Simulation summary

crystal; space group; system; theory; result; expt.
ordered Ge0.75Si0.25; R3m, rhombohedral; -3% biaxial strain in the (10-10) plane; GGA-PBE; "energy relative to the unstrained structure 21.04 meV/atom; mean in-plane normal stress in the tension-positive convention -5.122 GPa"; -
AlPS2Te2; C2, monoclinic; +3% biaxial strain in the (001) plane; PET-OMAD-S+D3(BJ) (machine-learned potential); "energy relative to the unstrained structure 3.108 meV/atom; mean in-plane normal stress in the tension-positive convention 0.577 GPa"; -
alpha-quartz-type GaAsO4; -; +1.5% biaxial strain in the (11-20) plane; GGA-PBE; "cell length a 5.158 Å; lattice parameter c 11.83 Å; ρ_calc 3.865 g/cm3; mean distance to the closest neighbouring atom 1.742 Å; distance from arsenic to the closest atom in its first coordination shell 1.716 Å; longest center-to-vertex distance in the As coordination polyhedron 1.720 Å"; "unstrained GaAsO4 (P3121): a = 4.986, c = 11.375 Å (173 K, diffraction); unstrained GaAsO4 (hexagonal, P3121): density = 4.2 g/cm³ (calculated from X-ray cell)"
CrV3O8; C2/m, monoclinic; +1.5% biaxial strain in the (100) plane; GGA-PBE; magnetic moment 0.42 Bohr magnetons per atom; -
In11Co6Gd5; Cmmm, orthorhombic; -; PBE+U; "cell length a 14.61 Å; unit-cell parameter b 14.65 Å; lattice parameter c 4.340 Å"; -
ZrSi2N4; Cc, monoclinic; on the lattice of GeSi2N4; PBE0@PBE; computed Eg^dir 3.944 eV; -
AlB3N4; Imm2, orthorhombic; at 6 GPa; r²SCAN+D3(BJ); V/N 8.9 A^3/atom; -
1T-TiS2; -; +2% biaxial strain in the (0001) plane; DFT-LDA; "energy relative to the unstrained structure 8.010 meV/atom; mean in-plane normal stress in the tension-positive convention 3.593 GPa"; -